According to PBEsol, HfZrN [Cmmm, orthorhombic] (at 16 GPa) has an atomic volume of 14.4 A^3/atom.

According to PBEsol, ordered Zr0.75Ti0.25O2 [C222, orthorhombic] (under biaxial strain of -2.25% in the (100) plane) has an atomic volume of 13.3 A^3/atom.

At the PET-OMat-S (machine-learned potential) level, Ge2Bi2Te5 [Cm, monoclinic] (under biaxial strain of +1.6% in the (001) plane) shows an atomic volume of 35.0 A^3/atom.

At the PET-OMat-S (machine-learned potential) level, ordered Mg0.75Zn0.25O [P-43m, cubic] (under biaxial strain of -0.5% in the (001) plane) shows an atomic volume of 12.2 A^3/atom.

According to PBE, BaCaTiNbO6 [P4mm, tetragonal] has an atomic volume of 13.0 A^3/atom.

According to PET-MAD-S 1.6 (machine-learned potential), Nb5Si3 [P63/mcm] has an atomic volume of 16.2 A^3/atom. When Nb5Si3 (I4/mcm) is measured, the volume is 15.91 Å³/atom (diffraction).

According to PBE, CaTiO2Se [Amm2, orthorhombic] has an atomic volume of 16.6 A^3/atom.

At the PET-OMat-S+D3(BJ) (machine-learned potential) level, epsilon-indium monoselenide shows an atomic volume of 29.3 A^3/atom.

At the LDA level, In2GaAlO6 [Cm, monoclinic] shows an atomic volume of 11.3 A^3/atom.

According to SevenNet-l3i5+D3(BJ) (machine-learned potential), YSc5In2N8 [R3m, rhombohedral] (uniaxially strained by +4.5% along [11-20]) has an atomic volume of 12.3 A^3/atom.

At the LDA level, ordered Ge0.5Sn0.5O2 [Cmmm, orthorhombic] (uniaxially strained by -1.5% along [010]) shows an atomic volume of 10.2 A^3/atom.

According to PET-OMat-S (machine-learned potential), ordered TiSi0.75Ge0.25 [P2/m, monoclinic] (under biaxial strain of +0.5% in the (001) plane) has an atomic volume of 15.2 A^3/atom.

At the r2SCAN level, PbSnSSe [Pmm2] shows an atomic volume of 27.6 A^3/atom.

At the GFN1-xTB (tight binding) level, ordered Al0.25Ga0.75P [P-43m, cubic] (under biaxial strain of -3% in the (001) plane) shows an atomic volume of 21.5 A^3/atom.

According to r2SCAN, strontium zirconium selenide [P6_3/mmc, hexagonal] (at 1.5 GPa) has an atomic volume of 27.0 A^3/atom.

At the PBE level, Pt3Zn5 [Pmm2, orthorhombic] (under biaxial strain of +0.75% in the (001) plane) shows an atomic volume of 14.9 A^3/atom.